{"compound": "CuTiN2", "space_group": "P63/mmc", "method": "SevenNet-l3i5 (machine-learned potential)", "formation energy [eV per atom]": -0.38}
{"compound": "ZrW2TiSi4", "space_group": "Pm", "method": "PBEsol", "lattice constant a [Å]": 4.895, "lattice constant b [Å]": 3.948, "lattice constant c [Å]": 6.140, "density [g/cm³]": 8.666, "mean distance to the nearest neighbour [Å]": 2.513, "β of the conventional cell [°]": 91.09}
{"compound": "wurtzite AlSb", "space_group": "P63mc", "method": "WC", "volume [Å³ per atom]": 29.1, "expt.": "AlSb (F-43m): volume = 28.86 Å³/atom (diffraction)"}
{"compound": "ordered Ge0.5Sn0.5SSe", "system": "free-standing 2D crystal, -2.4% equibiaxial in-plane strain", "method": "PBE+D3(BJ)", "remark": "doubtful: the gap is so narrow that the bands may be crossed or inverted", "computed smallest direct gap [eV]": 0.234}
{"compound": "Na2SeO3", "space_group": "P321", "system": "+1.5% biaxial strain in the (0001) plane", "method": "PET-OMat-S (machine-learned potential)", "volume [Å³ per atom]": 15.3, "expt.": "unstrained Na2SeO3 (P21/c): volume = 14.03 Å³/atom (293 K, diffraction)"}
{"compound": "Ge", "space_group": "P63/mmc", "method": "PBE+SOC", "density of states within about 0.2 eV of the Fermi level [states/eV per atom]": 0.443}
{"compound": "Co", "space_group": "Im-3m", "method": "LDA", "density of states within about 0.2 eV of the Fermi level [states/eV per atom]": 1.566, "mean Fermi velocity [10⁵ m/s]": 2.952, "spin polarisation near the Fermi level [%]": -81.16, "largest spin moment on one atom [μB]": 1.707, "expt.": "Co (Im-3m): ordered moment = 1.7 μB (film, for Co)"}
{"compound": "Hf2Sn2S3Se5", "system": "sheet", "method": "PBEsol", "formation energy [eV per atom]": -0.89}